Computed values

crystal; symmetry; case; theory; remark; cell volume per atom [Å3/atom]; expt.
K2Mg2PAs; P4mm, tetragonal; -; r2SCAN; -; 25.8; -
Hf3N; R-3c, rhombohedral; -; BLYP; -; 18.0; -
V5Mo2; I4/mmm, tetragonal; under 5 GPa; PET-OMAD-S (machine-learned potential); -; 13.2; -
ZrAgCu4; F-43m; -; AM05; -; 13.7; -
copper; Fm-3m, cubic; uniaxial strain ε = +2% along [001]; AM05; -; 11.4; unstrained Cu (Fm-3m): volume 11.60 Å³/atom (diffraction)
lead dioxide; C2/m, monoclinic; uniaxial strain ε = +3% along [010]; PET-OMat-S (machine-learned potential); -; 15.7; unstrained PbO2 (P42/mnm): volume 13.87 Å³/atom (diffraction)
Ni2CuAl2; P3m1, trigonal; -; LDA; -; 12.6; -
Hg4SSe2Te; R3m, rhombohedral; -; Stillinger-Weber (force field); -; 28.6; -
boron nitride; F-43m, cubic; -0.5% (111) biaxial strain; PBEsol; -; 5.8; unstrained BN (F-43m): volume 5.91 Å³/atom (diffraction)
Bi2STeSe; P2/m, monoclinic; -; r²SCAN+rVV10; -; 30.0; -
SnHgS2; P3m1, trigonal; -; SCAN+rVV10; -; 26.9; -
Mg2BiSbO6; R-3, rhombohedral; -; r²SCAN+D3(BJ); -; 13.0; -
HgAs2; Fmmm, orthorhombic; -; PBEsol; doubtful: two programs disagree under PBEsol; 21.9; -
Hg4Br5ClI2; Fmm2; -; PET-OMAD-S+D3(BJ) (machine-learned potential); -; 31.3; -
Ni2Pt; P-3m1, trigonal; -; HSE06; doubtful; 13.2; -
Ti3MoAl2; P-3m1, trigonal; -; PBEsol; -; 15.6; -